## AlScSe3 (space group Pnma), treated as non-magnetic
r²SCAN+rVV10 results
enthalpy of formation: -1.45 eV/atom

## Nb2TaLiN4 (space group Pbcn)
DFT (r2SCAN) results
enthalpy of formation: -1.39 eV/atom

## Fe5AgSe2 (space group P4/mmm)
r²SCAN+rVV10 results
calculated band-gap energy: 0.00 eV

## BaCaSn2Sb4 (space group Cm)
DFT (r2SCAN) results
mean atomic volume: 34.1 Å^3/atom

## HfCa4As4 (space group Cm)
DFT (r2SCAN) results
net spin moment: 0.00 μB/atom

## GaVO3 (space group P63/mmc)
hybrid DFT (HSE06) results
largest site-resolved magnetic moment: 1.62 μ_B
magnetisation μ0M: 0.45 T
magnetic energy difference ΔE = E_other − EFM (lowest-energy other order): 0.0 meV per magnetic atom

## Fe5GeSi4 (space group P-3m1)
DFT (r2SCAN) results
crystal density: 7.28 g/cm^3
E_hull (compound itself excluded from the hull): 88 meV per atom
cohesive energy Ec: 4.74 eV/atom
electronic density of states at the Fermi level N(EF): 0.14 per eV per atom

## FeSe2 (space group Pa-3)
DFT (r2SCAN) results
crystal density: 7.39 g/cm^3
cohesive energy Ec: 3.51 eV/atom
measured: density 7.34 g/cm³ (dzharkenite, pyrite type, from X-ray cell)

## AlFe2 (space group P-3m1)
the learned potential PET-OMATPES, at its own relaxed structure and not DFT's results
equilibrium volume predicted by a machine-learned interatomic potential: 12.26 Å^3/atom
MLIP formation energy (MLIP-relaxed structures): -0.231 eV/atom
ΔE_MLIP vs. competing phases (all phases MLIP-relaxed): -23 meV per atom

## PbSr2BaO (space group P4/mmm)
r²SCAN+rVV10 results
shear modulus G: 35 GPa
E-modulus: 83 GPa

## MoMnO4 (space group I41md)
r²SCAN+U results
mean atomic volume: 10.8 Å^3/atom
measured: MoMnO4 (C2/m): volume 14.23 Å³/atom (diffraction)

## Sn5AuGe (space group R3m)
DFT (r2SCAN) results
net spin moment: 0.00 μB/atom

## Mo2RhTe4 (space group P1)
r²SCAN+rVV10 results
mean atomic volume: 25.1 Å^3/atom

## Ni5Tc3Ti8 (space group Pm-3m)
DFT (r2SCAN) results
mean atomic volume: 13.9 Å^3/atom

## AgMg2InTe4 (space group I-4), light: sun, lifetime: 1, gap: HSE06, bands: semilocal
a photovoltaic cell's simulation (drift-diffusion, with HSE06's gap and AMSET on r²SCAN's bands) results
photovoltaic efficiency η in sunlight: 17.7 %
Voc (solar illumination): 1.01 V
short-circuit current per unit incident power under solar illumination: 217 mA/W
solar cell fill factor in sunlight: 81 %

## agricolaite (K4UO11C3)
hybrid DFT (HSE06) results
mean atomic volume: 15.5 Å^3/atom
measured: volume 15.11 Å³/atom (diffraction)

## Na2Zr2Sb2O (space group I4/mmm)
DFT (r2SCAN) results
crystal density: 5.00 g/cm^3
E_hull (compound itself excluded from the hull): 19 meV per atom
cohesive energy Ec: 4.40 eV/atom
electronic density of states at the Fermi level N(EF): 0.19 per eV per atom

## VSc4Cs7S12 (space group P3m1), (0001) face
DFT (r2SCAN) results
E_surf: 0.18 J/m^2

## NbTaSi2N6 (space group Cm)
DFT (r2SCAN) results
enthalpy of formation: -1.07 eV/atom

## MnSi (space group Cmcm)
DFT (r2SCAN) results
shear modulus G: 76 GPa
E-modulus: 172 GPa

## I-Cu2WS4 (space group I-42m)
hybrid DFT (HSE06) results
calculated direct band gap: 2.81 eV
calculated Eg^SOC: 2.45 eV
measured: band gap 2.1 eV (powder, diffuse reflectance)

## Lu3Sc2Al3O12 (space group Ia-3d)
DFT (r2SCAN) results
crystal density: 6.47 g/cm^3
E_hull (compound itself excluded from the hull): 8 meV per atom
cohesive energy Ec: 6.97 eV/atom

## V2CrO7 (space group I-4m2), double counting: following, bands: pbesol, kelvin: 600
PBEsol+DMFT at 600 K, paramagnetic results
band gap of the paramagnetic state from DMFT: 0.0 eV
mass enhancement m*/m from DFT+DMFT: 3.51
Sommerfeld parameter γ per f.u. in dynamical mean-field theory (DMFT): 126.7 mJ/(mol K²)
DMFT long-time local moment along one axis in the paramagnetic state, maximum over sites: 1.88 μ_B
maximum instantaneous local moment along a single axis (DMFT): 2.36 μ_B

## Al2MgO4 spinel
DFT (r2SCAN) results
calculated band-gap energy: 6.20 eV